Calculated properties

formula & space group & system & functional & result & measured \\
\hline
Cu$_{8}$Al (211) surface & I4/mmm & - & r2SCAN & E$_{surf}$ 1.74 J/m2 & - \\
TlY$_{5}$Se$_{4}$ & I4/m & - & r2SCAN+rVV10 & mean atomic volume 25.0 A^3/atom & - \\
NaZr$_{3}$Te$_{6}$ & P$\bar{3}$m1 & - & r2SCAN & mean atomic volume 30.7 A^3/atom & - \\
Gd3InO6 & Ia-3 & gap: HSE06, wavelength: 589, thickness: 500 & r2SCAN & calculated Kane energy E$_{P}$ of the lowest direct interband transition 1.21 eV & - \\
Sc4GeTe4 & C2/m & - & r2SCAN0 & calculated electronic band gap 0.65 eV & - \\
Ta$_{5}$Al$_{3}$B (0001) surface & P6$_{3}$/mcm & - & r2SCAN & work function 3.84 eV & - \\
Sc$_{7}$Au$_{2}$Te$_{2}$ & Imm2 & - & r2SCAN & mean atomic volume 23.1 A^3/atom & - \\
Sc$_{6}$SbSe$_{5}$ & C2/m & - & r2SCAN, from the Fermi surface & ⟨ω$_{p}$⟩ 3.95 eV & - \\
CaCu$_{4}$Ga & P$\bar{6}$m2 & - & phonons alone in r2SCAN, at 300 K & electron mean free path λ at room temperature (r2SCAN) 12.6 nm & - \\
Ag2InBSe4 & I-4 & - & HSE06 & calculated electronic band gap 1.51 eV & - \\
Sc2SnP & R-3m & - & r2SCAN & mean atomic volume 21.7 A^3/atom & - \\
eta-carbide-type Ti$_{4}$Ni$_{2}$O (111) surface & - & - & r2SCAN & E$_{surf}$ 2.31 J/m2 & - \\
Fe$_{5}$Ga & Cmmm & - & r2SCAN & formation energy from the elements -0.07 eV per atom & - \\
Fe3Ir8 & C2/m & (112) surface & r2SCAN & E$_{surf}$ 2.53 J/m2 & - \\
GaAl2N3 & Cm & - & G0W0 with spin-orbit coupling & calculated electronic band gap 5.23 eV & GaAl2N3 (alloy, P63mc): band gap = 4.87 eV (film, optical transmittance and reflectance) \\
InAl$_{7}$N$_{8}$ & Cm & - & r2SCAN with the gap of HSE06, with independent particles & highest principal refractive index n$_{max}$ (450 nm) 2.16 & - \\
Zr$_{4}$TiSiSb$_{2}$ & I4/mcm & - & r2SCAN & formation energy from the elements -0.86 eV per atom & - \\
LaRu$_{2}$Si$_{2}$ & I4/mmm & - & PBEsol & mean atomic volume 17.4 A^3/atom & - \\
Y$_{3}$Hf$_{2}$N$_{4}$ & P$\bar{3}$m1 & - & rev-vdW-DF2 & formation energy from the elements -1.70 eV per atom & - \\
Cu2WO5 & C2/m & - & r2SCAN+U with the gap of HSE06, with independent particles & film k at 365 nm 0.04; film refractive index at 365 nm 2.26 & - \\
Ba$_{2}$Mn(OH)$_{6}$ & P2$_{1}$/c & - & r2SCAN+U & density 4.35 g/cm^3; signed distance to the hull of all other phases (positive above) -20 meV/atom & - \\
ZnGa$_{2}$GeN$_{4}$ & I$\bar{4}$2m & - & DD-r2SCANH with spin-orbit coupling & calculated electronic band gap 3.38 eV & ZnGa2GeN4 (alloy, P63mc): band gap = 3.02 eV \\
As2Se2S & C2/m & - & AMSET without the carriers' screening of phonons (r2SCAN's bands fitted to HSE06's, with spin-orbit coupling) & POP share of the total hole scattering rate at room temperature (pure crystal) 96 %; AMSET peak σS² along the most favorable axis divided by σS² along the least favorable axis at equal p-type doping and 300 K 6.0; (S²σ)_max for hole doping along the highest-PF axis (AMSET, T = 300 K) 13.6 μW/(cm K²); electrical conductivity σ computed with AMSET for 10¹⁹ cm⁻³ hole doping at room temperature 46 S/cm; hole mobility at p = 10¹⁹ cm⁻³ and 300 K (AMSET) 29 cm²/Vs & - \\
BaAu2GeSe4 & C2221 & - & r2SCAN+rVV10 & formation energy from the elements -0.79 eV per atom & - \\